{"compound": "rock-salt barium sulphide", "method": "DFT-HSE06", "theoretical band gap [eV]": 3.09, "experimental value": "band gap = 4.0 eV"}
{"compound": "hexagonal tungsten carbide", "space_group": "P6̄m2, #187", "method": "PET-OMAD-S (machine-learned potential)", "volume [Å³/atom]": 10.3, "experimental value": "volume = 10.38 Å³/atom (300 K, diffraction)"}
{"compound": "boron subphosphide", "space_group": "R3̄m, #166", "system": "biaxially strained by +2.4% in the (0001) plane", "method": "WC", "remark": "doubtful", "hole mass (harmonic mean over directions) [m_e]": 0.701}
{"compound": "GaBNAs", "space_group": "P-6m2", "system": "+1% biaxial strain in the (0001) plane", "method": "r²SCAN+rVV10", "theoretical band gap [eV]": 0.28}
{"compound": "CaNi₂Si₂", "space_group": "I4/mmm, #139", "method": "DFT-r2SCAN", "density of states within about 0.2 eV of the Fermi level [states/eV per atom]": 0.544}
{"compound": "InGaAl₂N₄", "space_group": "P4̄2m, #111", "method": "PET-OMAD-S (machine-learned potential)", "bulk modulus [GPa]": 174}
{"compound": "BN", "space_group": "F-43m", "system": "+1% biaxial strain in the (111) plane, other dimensions held", "method": "PW91", "hole mass (harmonic mean over directions) [m_e]": 0.528, "energy relative to the unstrained cell [meV/atom]": 3.603, "mean in-plane stress, positive in tension [GPa]": 9.966}
{"compound": "Ta2NbN3", "space_group": "R32", "system": "+2.4% biaxial strain in the (0001) plane", "method": "DFT-PBEsol", "energy relative to the unstrained cell [meV/atom]": 29.07, "mean in-plane stress, positive in tension [GPa]": 17.69}
{"compound": "AgPN₂", "space_group": "I4̄2d, #122", "method": "DFT-PBEsol", "density [g/cm³]": 6.351, "mean distance to the nearest neighbour [Å]": 1.824, "lattice constant a [Å]": 4.813, "lattice constant c [Å]": 7.534, "mean distance from the Ag site to its 4 nearest neighbours [Å]": 2.350}
{"compound": "LaCu₂", "space_group": "P6/mmm, #191", "system": "+2.4% [0001] uniaxial strain", "method": "DFT-PBEsol", "phonon-limited resistivity at 300 K [μΩ cm]": 17.3}
{"compound": "B2 ZrRu", "space_group": "Pm3̄m, #221", "method": "PET-MAD-S 1.6 (machine-learned potential)", "bulk modulus [GPa]": 141}
{"compound": "copper iodide", "space_group": "Cmcm, #63", "method": "revTPSS", "theoretical smallest direct gap [eV]": 0.642, "experimental value": "CuI (F-43m): band gap = 2.95 eV"}
{"compound": "zinc-blende indium(III) antimonide", "space_group": "F4̄3m, #216", "method": "DFT-PBEsol", "volume [Å³/atom]": 34.7, "experimental value": "volume = 34.12 Å³/atom (diffraction)"}
{"compound": "Cr3Si-type Ti₃Pt", "method": "DFT-PBE", "density of states within about 0.2 eV of the Fermi level [states/eV per atom]": 1.193}
{"compound": "niobium iron antimonide", "space_group": "F4̄3m, #216", "method": "revTPSS", "volume [Å³/atom]": 17.2}
{"compound": "fluorite-type lutetium dihydride", "method": "DFT-r2SCAN", "volume [Å³/atom]": 10.4, "experimental value": "volume = 10.62 Å³/atom (diffraction)"}